Task: estimate the DFT-PBE result for CrPd (Cmcm).
Answer: density 8.96 g/cc, E_coh per atom 3.83 eV/atom and D(E_F) 0.91 per eV per atom

Task: estimate the DFT-r2SCAN result for SrBiRuO6 (P-31m).
Answer: atomic volume 14.9 A^3/atom

Task: estimate the DFT-r2SCAN result for YTa2Os3 (P4/mmm).
Answer: atomic volume 17.3 A^3/atom

Task: estimate the DFT-HSE06 result for Rb3NaO (P63/mmc).
Answer: calculated band-gap energy 0.28 eV

Q: What does DFT-HSE06 give for ordered IrSBr0.5Cl0.5 (Pmm2)?
A: The calculated band-gap energy is 1.15 eV.

Task: estimate the r2SCAN+rVV10 result for NiFe2O2F4 (C2/m).
Answer: atomic volume 10.7 A^3/atom

Q: What does r2SCAN+rVV10 give for Ba2Co2As2Cl (I4/mmm)?
A: The atomic volume is 22.7 A^3/atom.

Task: estimate the PBEsol+DMFT at 600 K with a fixed double counting, paramagnetic result for Ni2MnIn (Fm-3m) (double counting: fixed, kelvin: 600).
Answer: DMFT spectral gap in the paramagnetic state 0.0 eV, maximum persistent local magnetic moment along one axis in the paramagnetic state (DMFT) 3.7 Bohr magnetons and max. local √⟨m_z²⟩ (DMFT) 3.80 Bohr magnetons

Task: estimate the DFT-PBEsol result for V9As (P4/m).
Answer: atomic volume 13.0 A^3/atom

Task: estimate the DFT-r2SCAN result for Mn3Sn2 (Pnma).
Answer: enthalpy of formation -0.06 eV/atom

Q: What does r2SCAN+rVV10 give for TlLuTe2 (P63/mmc)?
A: The calculated band-gap energy is 0.56 eV.

Task: estimate the DFT-r2SCAN result for LiSbSiO5 (C2/c).
Answer: magnetic moment 0.00 μB per atom

Q: What does DFT-r2SCAN give for Na2Sr(AsO4)F (I4/mcm)?
A: The density is 4.14 g/cc, the formation energy ΔE_cp relative to the most competing phases is 27 meV per atom and the E_coh per atom is 4.52 eV/atom.

Task: estimate the r2SCAN+rVV10 result for Rb2HfOF4 (C2/m).
Answer: density 5.32 g/cc, formation energy ΔE_cp relative to the most competing phases -26 meV per atom and E_coh per atom 5.43 eV/atom

Task: estimate the DFT-r2SCAN result for Ba(OH)2·H2O (Cm).
Answer: enthalpy of formation -1.55 eV/atom
In the lab, Ba(OH)2(H2O) (phase not stated) shows a formation enthalpy of -299 kcal/mol (298 K).

Q: What does r2SCAN+U give for CeV2O7 (Cmc21)?
A: The magnetic moment is 0.00 μB per atom.

Q: What does DFT-PBE give for Lu6VSb2 (P-62m)?
A: The density is 9.51 g/cc, the formation energy ΔE_cp relative to the most competing phases is 32 meV per atom, the E_coh per atom is 4.42 eV/atom and the D(E_F) is 0.89 per eV per atom.

Task: estimate the DFT-r2SCAN result for Ba2NF (R-3m).
Answer: enthalpy of formation -1.97 eV/atom

Q: What does r2SCAN+U give for FeThI5Br (P-1)?
A: The maximum local moment m_max is 3.60 Bohr magnetons, the spontaneous magnetization is 0.00 T and the energy of the lowest non-ferromagnetic order relative to the ferromagnetic state is -1 meV per magnetic atom.

Task: estimate the DFT-HSE06 result for KRaTeF (P4/nmm).
Answer: calculated minimum direct energy gap 2.84 eV, density 5.21 g/cc and formation energy ΔE_cp relative to the most competing phases 89 meV per atom

Task: estimate the DFT-r2SCAN result for GdMg2P2 (P-3m1).
Answer: shear modulus 51 GPa and Young's modulus 125 GPa

Task: estimate the GW (G₀W₀@r2SCAN) result for RuAsP (Pmn21) (start: r²SCAN).
Answer: calculated band-gap energy 0.90 eV
Measurements on RuAsP (phase not stated) find an optical gap of 0.8 eV (298 K, approximate, sintered powder, diffuse reflectance).

Task: estimate the DFT-PBE result for CeScSi (I4/mmm).
Answer: enthalpy of formation -0.54 eV/atom

Q: What does DFT-r2SCAN give for EuZnAsF (P4/nmm)?
A: The density is 6.95 g/cc, the formation energy ΔE_cp relative to the most competing phases is -13 meV per atom and the E_coh per atom is 3.92 eV/atom.

Task: estimate the DFT-r2SCAN result for Hf2ZrO3 (P-62m) (nonmagnetic calculation).
Answer: enthalpy of formation -2.81 eV/atom

Q: What does DFT-r2SCAN give for CaPa2As4 (Cc) (nonmagnetic calculation)?
A: The atomic volume is 23.0 A^3/atom.

Q: What does DFT-r2SCAN give for CuMn2O5(OH) (Pmn21)?
A: The magnetic moment is 0.00 μB per atom.

Q: What does DFT-r2SCAN give for Na4Cr3O6 (R-3m)?
A: The magnetic moment is 0.00 μB per atom.

Task: estimate the DD-r2SCANH with spin-orbit coupling result for MgInSe2 (I-4).
Answer: lowest direct band-to-band transition energy minus band gap in DD-r2SCANH 0.77 eV

Task: estimate the DFT-HSE06 result for LiTl2YCl6 (Fm-3m).
Answer: calculated minimum direct energy gap 5.33 eV

Q: What does DFT-r2SCAN give for AgBiCr2O8 (I-4)?
A: The atomic volume is 12.4 A^3/atom.
Measurements on it find a volume of 12.94 Å³/atom (diffraction).

Q: What does DFT-HSE06 give for elpasolite Cs2KInF6 (Fm-3m)?
A: The calculated minimum direct energy gap is 7.91 eV, the density is 4.34 g/cc and the formation energy ΔE_cp relative to the most competing phases is -26 meV per atom.